DFT results

Q: What does PET-OMAD-S+D3(BJ) (machine-learned potential) give for GaI (space group C2/m, No. 12)?
A: The volume is 34 Å³ per atom.

Task: estimate the PBEsol+SOC result for Ca2MgO3 (space group P-3m1, No. 164).
Answer: hole mass (harmonic mean over directions) 0.881 m_e

Q: What does HSE06+BSE give for KCuCl2 (space group I-42d, No. 122)?
A: The binding energy of the lowest direct exciton is 0.696 eV and the energy of the lowest bright exciton is 2.358 eV.

Q: What does mBEEF give for LiGaS2 (space group I-42d, No. 122)?
A: The volume is 20 Å³ per atom.
Experiment gives LiGaS2 (Pna21) a volume of 20.01 Å³/atom (diffraction).

Task: estimate the r²SCAN+D3(BJ) result for AlTaO4 (space group C2/m) (on the lattice of GaTaO4).
Answer: calculated band gap 4.6 eV

Task: estimate the r2SCAN result for TaNb2Mo2Rh (space group I4mm, No. 107) (at 4 GPa).
Answer: lattice constant a 4.528 Å, lattice constant c 18.95 Å, density 11.31 g/cm³, mean distance to the nearest neighbour 2.736 Å, shortest distance from Nb to its first shell of neighbours 2.714 Å and longest distance from Nb to its first shell of neighbours 3.220 Å

Q: What does PBEsol give for WMo (space group R3)?
A: The density of states within about 0.2 eV of the Fermi level is 0.430 states/eV per atom.

Task: estimate the optPBE-vdW result for H2P2ZrO6 (space group P-3).
Answer: formation energy -2.3 eV per atom

Q: What does r²SCAN+D3(BJ)-ATM give for Na2Al2SSe3 (space group C2, No. 5)?
A: The mean electronic relative permittivity is 4.176 and the long-wavelength refractive index (mean over directions) is 2.044.

Task: estimate the RPA@r²SCAN result for TiNbP2 (space group P-3m1, No. 164).
Answer: formation energy -1.0 eV per atom

Q: What does PET-MAD-S 1.6 (machine-learned potential) give for Zn6Te5Se (space group Cm, No. 8)?
A: The shear modulus (Hill average) is 24.40 GPa, the Young's modulus (Hill average) is 62.71 GPa, the highest zone-centre vibration of the computed cell is 206.4 cm⁻¹, the Poisson's ratio (Hill average) is 0.285, the longitudinal speed of sound in a polycrystal is 3.813 km/s and the transverse speed of sound in a polycrystal is 2.091 km/s.

Q: What does PBEsol give for HfPdCuSi2 (space group I-4m2)?
A: The elastic constant C33 is 281.3 GPa, the elastic constant C44 is 82.59 GPa, the Poisson's ratio (Hill average) is 0.323, the longitudinal speed of sound in a polycrystal is 5.384 km/s, the transverse speed of sound in a polycrystal is 2.751 km/s and the elastic Debye temperature is 375.4 K.

Task: estimate the r2SCAN result for Pd4InGaAl4 (space group C2/m, No. 12) (-1% uniaxial deformation along [001]).
Answer: density of states within about 0.2 eV of the Fermi level 0.237 states/eV per atom, energy relative to the unstrained cell 0.782 meV/atom and uniaxial stress, positive in tension -1.504 GPa

Task: estimate the SOGGA result for Na4Ni5Pd (space group Cm, No. 8).
Answer: magnetic moment 0.2 μB per atom

Task: estimate the r2SCAN result for Nb3VAu3 (space group P-6m2, No. 187) (remark: not the ground state).
Answer: density of states within about 0.4 eV of the Fermi level 0.912 states/eV per atom, spin polarisation near the Fermi level 6.32 %, highest zone-centre vibration of the computed cell 269.7 cm⁻¹ and largest spin moment on one atom 2.442 μB

Q: What does PET-OMAD-S+D3(BJ) (machine-learned potential) give for W2MoS3Se3 (space group Cm, No. 8) (remark: without LO-TO splitting)?
A: The highest zone-center phonon is 432 cm⁻¹.